compound; symmetry; system; theory; remark; result; measured
Ge8S3SeTe4; Cm; Sb-for-Ge substitution (SbGe) (site 6 of 8), 4.17% Sb substitution; HSE; -; "calculated largest energy gap near the Fermi level 0.343 eV; calculated occupied-unoccupied gap 0.000 eV"; -
c-Zr3N4; I-43d; Co substituting for Zr, 1 in 12; B3PW91; doubtful; "calculated largest energy gap near the Fermi level 0.785 eV; total magnetic moment per cell 0.250 μB; largest on-site spin moment 0.122 μB"; "undoped Zr3N4 (cubic Th3P4 type, I-43d): band gap 1.6 eV (direct; spectroscopy combined with theory, soft X-ray spectroscopy)"
Tl3TaS3Se; R3m; neutral Tl monovacancy (VTl), 32-atom host supercell; AM05; -; "calculated largest energy gap near the Fermi level 2.317 eV; calculated occupied-unoccupied gap 0.000 eV"; -
strontium phosphide (SrP3); C2/m; Te-for-P substitution (TeP) (site 4 of 4), site fraction 1/24; HSE; -; "calculated largest energy gap near the Fermi level 0.423 eV; calculated occupied-unoccupied gap 0.000 eV"; -
Cd4Zn2STe5; Cm; -; CAM-B3LYP; -; "calculated largest energy gap near the Fermi level 3.822 eV; calculated occupied-unoccupied gap 3.822 eV"; -
Ga5P3Se3; Pm; Cl substituting for Se (3-fold site), 1 in 9; LDA; -; "calculated largest energy gap near the Fermi level 0.407 eV; calculated occupied-unoccupied gap 0.000 eV"; -
In2GaBAs4; Pm; -; r²SCANh; doubtful; "calculated largest energy gap near the Fermi level 0.232 eV; calculated occupied-unoccupied gap 0.232 eV"; -
InAl3P3Sb; R3m; Zn-for-Al substitution (ZnAl) (next to 4 P), site fraction 1/12; r²SCAN+D3(BJ)-ATM; doubtful: the moment doesn't fit the electron count, so bands are partly filled on this k-mesh; "calculated largest energy gap near the Fermi level 0.801 eV; calculated occupied-unoccupied gap 0.000 eV"; -
Na2UTeO7; Ama2; -; DD-RSH-CAM; -; "calculated largest energy gap near the Fermi level 5.832 eV; calculated occupied-unoccupied gap 5.832 eV"; -
InGaZnO4 (IGZO); R3m; Mg-for-In substitution (MgIn), site fraction 1/4; GGA-PBEsol; doubtful: the moment doesn't fit the electron count, so bands are partly filled on this k-mesh; "calculated largest energy gap near the Fermi level 1.641 eV; calculated occupied-unoccupied gap 0.000 eV"; undoped InGaZnO4 (R-3m): band gap 3.27 eV (powder, optical gap)
MoO3-II; P21/m; -; HSE; -; "calculated largest energy gap near the Fermi level 3.286 eV; calculated occupied-unoccupied gap 3.286 eV"; MoO3 (orthorhombic layered, Pnma): band gap 3.0 eV
Sr2SnO4 (strontium orthostannate); Cmce; -; DD-RSH-CAM; -; "calculated largest energy gap near the Fermi level 6.257 eV; calculated occupied-unoccupied gap 6.257 eV"; optical gap 4.6 eV (roughly, at an unstated temperature, by optical absorption)
strontium gold bismuth selenide (SrAuBiSe3); P2_1/m; neutral Se monovacancy (VSe) (next to 2 Au), 24-atom host supercell; HSE; -; "calculated largest energy gap near the Fermi level 1.049 eV; calculated occupied-unoccupied gap 1.049 eV"; -
potassium lithium zinc oxide (KLiZnO2); C2/m; Al-for-Zn substitution (AlZn), site fraction 1/6; HSE; -; "calculated largest energy gap near the Fermi level 3.704 eV; calculated occupied-unoccupied gap 0.000 eV"; -
Cd2GeAs4; Pnma; -; HSE; -; "calculated largest energy gap near the Fermi level 0.684 eV; calculated occupied-unoccupied gap 0.684 eV"; -
La2ZrO5; Cmcm; Ca substituting for La, 1 in 8; HSE; -; "calculated largest energy gap near the Fermi level 3.093 eV; calculated occupied-unoccupied gap 2.126 eV; total magnetic moment per cell 1 μB; largest on-site spin moment 0.741 μB"; -
CdZn2SeTe2; I-4m2; neutral Zn monovacancy (VZn), 30-atom host supercell; HSE; -; "calculated largest energy gap near the Fermi level 1.748 eV; calculated occupied-unoccupied gap 0.000 eV"; -
InAl4P2As3; Cm; -; AM05; -; "calculated largest energy gap near the Fermi level 1.440 eV; calculated occupied-unoccupied gap 1.440 eV"; -
LiNbO3-type ZnSnO3; R3c; Te substituting for Zn, 1 in 8; HSE; -; "calculated largest energy gap near the Fermi level 1.780 eV; calculated occupied-unoccupied gap 0.000 eV"; undoped ZnSnO3 (R3c): band gap 3.4 eV
K2AgSb; Cmcm; -; PBEsol+D3(BJ); -; "calculated largest energy gap near the Fermi level 1.110 eV; calculated occupied-unoccupied gap 1.110 eV"; -
francium manganese chloride (Fr2MnCl4); I4/mmm; S-for-Cl substitution (SCl) (next to 1 Mn), site fraction 1/16; r²SCAN; -; "calculated largest energy gap near the Fermi level 1.879 eV; calculated occupied-unoccupied gap 0.684 eV"; -
trirutile MgBi2O6; -; -; SCAN0; -; "calculated largest energy gap near the Fermi level 1.920 eV; calculated occupied-unoccupied gap 1.920 eV"; optical gap 1.61 eV (diffuse reflectance)
Bi2Si3O9; P63/m; Ta substituting for Bi, 1 in 4; r²SCAN; -; "calculated largest energy gap near the Fermi level 2.599 eV; calculated occupied-unoccupied gap 2.599 eV"; -
MgO2; Pa-3; Pt substituting for Mg, 6.25% Pt; GGA-PBEsol; doubtful: the cell's symmetry or starting geometry may have kept it from a lower structure; "calculated largest energy gap near the Fermi level 1.447 eV; calculated occupied-unoccupied gap 0.826 eV"; MgO2 (Pa-3): optical gap 4.41 eV (nanostructure, UV-Vis absorption)
chalcopyrite silver aluminium sulfide; I-42d; Te-for-Al substitution (TeAl), site fraction 1/10; GGA-PBEsol; -; "calculated largest energy gap near the Fermi level 0.661 eV; calculated occupied-unoccupied gap 0.241 eV"; undoped AgAlS2 (chalcopyrite, I-42d): band gap 3.13 eV
CsLi2H3O3; P2_1/m; P-for-O substitution (PO) (site 2 of 3), 4.17% P substitution; DD-RSH-CAM; doubtful; calculated largest energy gap near the Fermi level 3.985 eV; -
tin hafnium selenide (SnHfSe3); P-1; Bi-for-Hf substitution (BiHf), site fraction 1/6; HSE; -; "calculated largest energy gap near the Fermi level 0.435 eV; calculated occupied-unoccupied gap 0.000 eV"; -
cassiterite (tin dioxide); -; Cr-for-Sn substitution (CrSn), site fraction 1/8; TM; -; "calculated largest energy gap near the Fermi level 0.781 eV; calculated occupied-unoccupied gap 0.513 eV"; undoped SnO2 (rutile, P42/mnm): band gap 3.5 eV
Cd5Zn3Se6Te2; R3m; Cu-for-Zn substitution (CuZn) (site 1 of 3), site fraction 1/9; r²SCAN; doubtful: the moment doesn't fit the electron count, so bands are partly filled on this k-mesh; "calculated largest energy gap near the Fermi level 0.346 eV; calculated occupied-unoccupied gap 0.000 eV"; -
Ge6S3SeTe2; Pm; -; GGA-PBEsol; -; "calculated largest energy gap near the Fermi level 0.481 eV; calculated occupied-unoccupied gap 0.481 eV"; -
NiC2O4 (nickel oxalate); P2_1/c; Pt-for-Ni substitution (PtNi), site fraction 1/4; r²SCAN; not the ground state; "calculated largest energy gap near the Fermi level 0.761 eV; calculated occupied-unoccupied gap 0.761 eV"; -
yttrium silver hafnium sulfide (YAgHfS4); Imma; neutral S on the Hf site (SHf), 28-atom host supercell; HSE; -; "calculated largest energy gap near the Fermi level 1.114 eV; calculated occupied-unoccupied gap 1.114 eV"; -